Computed values

Compound & Space group & System & Method & Remark & Result & experiment \\
\hline
InGaO3 & R-3 & - & PBE+D3(BJ) & - & calculated widest gap in the density of states around EF 1.438 eV; calculated energy gap between occupied and unoccupied states 1.438 eV & InGaO3 (β-Ga2O3 type, C2/m): band gap 3.3 eV (approximate) \\
ordered AlP0.5As0.5 & R3m & - & HSE06@PBE & - & calculated widest gap in the density of states around EF 2.040 eV; calculated energy gap between occupied and unoccupied states 2.040 eV & - \\
CMg3Te & Pm-3m & neutral V_C, supercell size: 40 atoms & GGA-PBEsol & - & calculated widest gap in the density of states around EF 0.825 eV; calculated energy gap between occupied and unoccupied states 0.000 eV & - \\
MgO & Fm-3m & Zn substituting for Mg, 1 in 27 & mBJ & - & calculated widest gap in the density of states around EF 6.315 eV; calculated energy gap between occupied and unoccupied states 6.315 eV & undoped MgO (Fm-3m): band gap 7.8 eV \\
Al2AsInP2 & P3m1 & - & PBE0 & - & calculated widest gap in the density of states around EF 2.761 eV; calculated energy gap between occupied and unoccupied states 2.761 eV & - \\
cubic BaSnO3 & Pm-3m & neutral Ba vacancy, 35-atom cell & PBE+D3(BJ) & - & calculated widest gap in the density of states around EF 0.583 eV; calculated energy gap between occupied and unoccupied states 0.000 eV & undoped BaSnO3 (perovskite, Pm-3m): band gap 3.1 eV \\
ordered Sn0.125Si0.875 & P-4m2 & - & GGA-PBE & - & calculated widest gap in the density of states around EF 0.306 eV; calculated energy gap between occupied and unoccupied states 0.306 eV & - \\
HfO8SiZr2 & Cmmm & neutral Zr_Hf, supercell size: 48 atoms & GGA-PBE & - & calculated widest gap in the density of states around EF 2.505 eV; calculated energy gap between occupied and unoccupied states 2.505 eV & - \\
rocksalt rubidium chloride & Fm-3m & neutral Rb_i, supercell size: 32 atoms & AM05 & doubtful: the moment doesn't fit the electron count, so bands are partly filled on this k-mesh & calculated widest gap in the density of states around EF 5.020 eV; calculated energy gap between occupied and unoccupied states 0.000 eV & undoped RbCl (Fm-3m): band gap 8.3 eV \\
rutile titania & P4_2/mnm & - & TPSS & - & calculated widest gap in the density of states around EF 1.954 eV; calculated energy gap between occupied and unoccupied states 1.954 eV & band gap 3.1 eV (rutile, bulk) \\
ordered Sc0.5In0.5N & P-3m1 & neutral V_Sc (site 1 of 2), supercell size: 36 atoms & GGA-PBEsol & - & calculated widest gap in the density of states around EF 1.161 eV; calculated energy gap between occupied and unoccupied states 0.000 eV & - \\
ordered Ge0.5Si0.5O2 & P2_1/c & neutral O_i, supercell size: 36 atoms & GGA-PBE & - & calculated widest gap in the density of states around EF 3.064 eV; calculated energy gap between occupied and unoccupied states 3.064 eV & - \\
Al2H3O9P3 & P6_3/m & - & PBE+D3 & - & calculated widest gap in the density of states around EF 6.341 eV; calculated energy gap between occupied and unoccupied states 6.341 eV & - \\
Li3NbS4 & P-43m & Ga_Li, 16.7% Ga substitution & rSCAN & - & calculated widest gap in the density of states around EF 2.102 eV; calculated energy gap between occupied and unoccupied states 2.102 eV & - \\
lanthanum tantalate (LaTaO4) & C2/c & neutral Li_i, supercell size: 24 atoms & GGA-PBEsol & doubtful: the moment doesn't fit the electron count, so bands are partly filled on this k-mesh & calculated widest gap in the density of states around EF 3.753 eV; calculated energy gap between occupied and unoccupied states 0.000 eV & - \\
lanthanum yttrium oxide (LaYO3) & P-3m1 & N_O (next to 4 Y), 5.56% N substitution & HSE06@PBE & - & calculated widest gap in the density of states around EF 3.474 eV; calculated energy gap between occupied and unoccupied states 1.642 eV; net μ_spin per cell 1 μ_B; maximum local spin moment 0.218 μ_B & - \\